HfZr2TiN4 (space group Pmm2), +2% biaxial strain in the (001) plane by r2SCAN => maximum first-shell bond length around nitrogen 2.314 Å, strain along the (001) plane normal -1.048 %
PtNiCu2 (space group R3m) by PBEsol => electronic density of states near the Fermi level (within about 0.2 eV) 0.871 states/eV per atom, avg. Fermi velocity v_F 3.554 10⁵ m/s, electron spin polarization in an energy window around E_F -44.05 %, largest on-site spin moment 0.355 μB
Fe6Zn2BN (space group P4/mmm) by MACE-MPA-0 (machine-learned potential) => bulk modulus B 194 GPa
MoCSi (space group I4mm), +2% biaxial strain in the (001) plane by r2SCAN => electronic density of states near the Fermi level (within about 0.2 eV) 0.672 states/eV per atom, avg. Fermi velocity v_F 4.307 10⁵ m/s
Mg2CeCu9 (space group P63/mmc), -3% biaxial strain in the (11-20) plane by r2SCAN => electronic density of states near the Fermi level (within about 0.4 eV) 0.726 states/eV per atom
CoPd (space group R-3m), +0.75% biaxial strain in the (10-10) plane by PBE => net magnetization 1.10 μ_B/atom; vs measured: unstrained CoPd (phase not stated): saturation moment per atom = 1.16 μB
KScHf2O6 (space group Amm2) by SevenNet-l3i5 (machine-learned potential) => lowest q = 0 optical phonon frequency ν_opt (minus sign if imaginary) 26.56 1/cm
HfZr2SiO8 (space group P-4m2) by vdW-DF-C09 => calculated electronic band gap 1.58 eV
FeCoPd2 (space group Fm-3m) by PBEsol => atomic volume 13.1 Å³/atom
In2TeS (space group Fmmm), -1.6% uniaxial strain along [001] by r2SCAN => lattice parameter a 7.002 Å, unit cell dimension b 11.81 Å, lattice parameter c 11.58 Å, ρ_calc 5.401 g/cm^3, mean NN distance 2.827 Å, minimum distance from S to its nearest neighbors 2.503 Å
rocksalt indium(III) nitride (space group Fm-3m) by PBEsol (remark: without LO-TO splitting) => maximum zone-center phonon frequency (no LO-TO splitting) 274 1/cm; vs measured: InN (F-43m): highest zone-centre phonon = 457 cm⁻¹ (film, Raman scattering)
B2 ScAl (space group Pm-3m) by LDA => bulk modulus B 87 GPa